Al3 N4 Sc1 (P3m1, trigonal), lead at the aluminum position (site 1 of 3), 1 in 12 / r2SCAN meta-GGA (remark: doubtful: the moment doesn't fit the electron count, so bands are partly filled on this k-mesh) / computed widest gap near the Fermi level 1.586 eV / computed gap between filled and empty levels 0.000 eV
Ag1 Al1 Co1 (P3m1, trigonal), (11-20) surface, 4.2 Å film / DFT (PBE) / mean distance to the nearest neighbour 2.480 Å / distance between the film's outermost nuclei 2.978 Å / shortest distance between two atoms 2.196 Å
Bi2 Te3 (R-3m, rhombohedral), isolated sheet, 3 layers / PBE+D3(BJ) / electron affinity 4.5 eV [measured: Bi2 Te3 (R-3m): electron affinity = 5.2 eV]
Al2 Cd1 Se4 (C2, monoclinic) / PBEsol+D3 / volume 24 Å³ per atom [measured: Al2 Cd1 Se4 (I-4): volume = 25.20 Å³/atom (diffraction)]
W2S3Se (P2/m), sheet, 2 layers / PBE+D3(BJ) / ionization potential 5.5 eV
Au2 Cu1 (P-3m1, trigonal), (0001) surface, 19.8 Å film / PW91 (remark: doubtful: the k-mesh, or the interpolation on it, may be too coarse) / density of states within about 0.2 eV of the Fermi level 0.280 states/eV per atom
Ca1 N1 Sr1 (P2/m, monoclinic), (110) surface, 12.6 Å film / r2SCAN meta-GGA / computed band gap 0.0 eV
Cs3 La2 Lu1 S6 (C2/m, monoclinic) / r2SCAN meta-GGA (remark: doubtful) / mean electron effective mass 0.55 electron masses
As3 Ga1 In5 P3 (P31m, trigonal) / PET-OMat-S (machine-learned potential) / formation energy -0.2 eV per atom
Al1 In1 N2 (P3m1, trigonal), (11-20) surface, 6.6 Å film / DFT (PBEsol) / surface energy 1.5 J/m²
C3 Nb1 Ta2 (P-3m1, trigonal), (10-10) surface, 10.9 Å film / r2SCAN meta-GGA / density of states within about 0.2 eV of the Fermi level 0.352 states/eV per atom
Ca1 F2 (Pnma, orthorhombic), (010) surface, 8.9 Å film / DFT (PBEsol) / mean distance to the nearest neighbour 2.241 Å / distance between the film's outermost nuclei 7.946 Å / shortest distance between two atoms 2.193 Å
Li1 Mg1 Sr4 (I422, tetragonal) / DFT (PBEsol) / lattice constant a 8.585 Å / lattice constant c 6.935 Å
Co4 Si3 Sn1 V4 (P-43m, cubic) / PET-OMat-S (machine-learned potential) / transverse speed of sound in a polycrystal 3.678 km/s / elastic Debye temperature 506.7 K
LaIn3 (Pm-3m), (111) surface, 13.9 Å film / DFT (PBE) / surface energy 0.7 J/m²
InGa2N3 (Cmc21), (100) surface, 5.0 Å film / TPSS / computed smallest direct gap 1.272 eV
Nb1 W3 (Cmmm, orthorhombic), (010) surface, 6.7 Å film / DFT (PBEsol) / work function 4.9 eV
Cr1 N1 (I4/mmm, tetragonal), neutral vacant chromium site, 32-atom cell / DFT (PBEsol) / density of states within about 0.4 eV of the Fermi level 0.714 states/eV per atom / spin polarisation near the Fermi level 6.45 % / net spin moment of the cell 1.403 μB / largest spin moment on one atom 2.080 μB
Pt1 Si1 Zr1 (Pnma, orthorhombic), (010) surface, 7.8 Å film / MACE-MPA-0 (machine-learned potential) / surface energy 2.1 J/m²
HAlSe2 (Pnma), neutral Se vacancy (3-fold site), 32-atom cell / B3LYP / computed widest gap near the Fermi level 3.535 eV / computed gap between filled and empty levels 3.535 eV
Ge1 Ni4 Si1, thin film exposing the (010) face, about 10 Å thick (on the ordered crystal's own axes) / r2SCAN meta-GGA / density of states within about 0.2 eV of the Fermi level 0.576 states/eV per atom
Co2Al3 (C2/m), (100) surface, 11.1 Å film / DFT (PBE) / density of states within about 0.2 eV of the Fermi level 0.586 states/eV per atom
Hg1 Se3 Zn2 (Imm2, orthorhombic) / DFT (PBEsol) (remark: without LO-TO splitting) / highest zone-center phonon frequency 223 cm⁻¹
C1 Ge8 Sn3 (Pm, monoclinic) / DFT-LDA / lattice constant a 7.038 Å / lattice constant b 3.945 Å / lattice constant c 9.807 Å
Al1 In3 P4 (P-43m, cubic), germanium at the aluminum position, 1 in 4 / r2SCAN meta-GGA / lattice constant a 5.810 Å / mean distance from the doped site to its 4 nearest neighbours 2.454 Å / change in volume per atom 0.869 %
Cd1 In4 O8 Zn1 (F-43m, cubic) / MACE-MPA-0 (machine-learned potential) / formation energy -1.6 eV per atom
As1 Ga2 In2 P3 (Amm2, orthorhombic) / r2SCAN meta-GGA / elastic Debye temperature 341.5 K
Bi3 S1 Se2 (P-3m1, trigonal) / MACE-MPA-0 (machine-learned potential) / formation energy -0.2 eV per atom
Mo1 S4 Ta1 (P-6m2, hexagonal), niobium at the molybdenum position, 1 in 4 / optB88-vdW (remark: doubtful: it includes the strain energy of another functional's geometry) / substitution energy -0.7 eV
Sn2SSe (R-3m), (11-20) surface, 8.3 Å film / DFT (PBEsol) / surface energy 0.3 J/m²
ilmenite-type MgGeO₃ (R-3, rhombohedral) / MACE-MPA-0 (machine-learned potential) / formation energy -2.3 eV per atom [measured: MgGeO3 (phase not stated): formation enthalpy = -1208.3 kJ/mol, or -2.5046 eV/atom (298 K)]
Co1 Ge1 Ni1 Si1, thin film exposing the (001) face, about 9 Å thick (on the ordered crystal's own axes), with Pt for the outermost Co / DFT (PBE) / density of states within about 0.2 eV of the Fermi level 0.466 states/eV per atom